Calculated properties

BiRhS (space group P213) was studied in r2SCAN meta-GGA, where its r2SCAN electronic dielectric constant equals 24.32.

Within r2SCAN meta-GGA, BaAg3In3 (space group No. 59) is found to have a volume per atom of 25 Å³ per atom.

AgZn3InS5 (space group No. 1) was studied in the Wannier-Mott model (on r2SCAN's masses and permittivity) (remark: by the Wannier-Mott model), where its calculated exciton binding energy included in the optical gap equals 0.06 eV.

Within HSE06 hybrid DFT, Cd2Sn2AsP3 (space group No. 5) is found to have a calculated lowest direct bandgap of 0.97 eV and a calculated band gap including spin-orbit coupling of 0.94 eV.

Within PET-MAD, by classical dynamics, Ta2B (space group I4/mcm) (temperature: 1600) is found to have an average linear CTE (300–1600 K, MD with a universal MLIP) of 6.4 ×10⁻⁶ K⁻¹.

Within r2SCAN+rVV10, Nb6FeRh (space group Pm-3) is found to have a magnetic moment of 0.0 μB per atom.

Within r2SCAN meta-GGA, SiSeS (space group No. 14) is found to have a magnetic moment of 0.0 μB per atom.

Within r2SCAN+U, CuMnVO4 (space group No. 63) is found to have a shear modulus μ of 42 GPa and an elastic modulus (E) of 114 GPa.

Within r2SCAN+rVV10, a neutral S vacancy (V(S)) in CsHf4S8 (space group No. 166) (S-rich) is found to have a ΔEf of 4.5 eV.

Within HSEsol, CsNdO2 (space group No. 194) is found to have a volume per atom of 20 Å³ per atom. As measured, it has a volume of 20.03 Å³/atom (diffraction).

ThSiO4 (space group P21/c) was studied in r2SCAN+rVV10, where its volume per atom equals 12 Å³ per atom. Experiment gives it a volume of 12.34 Å³/atom (100 K, diffraction).

CrThSbO6 (space group No. 163) was studied in r2SCAN+U, where its calculated electronic band gap equals 3.7 eV.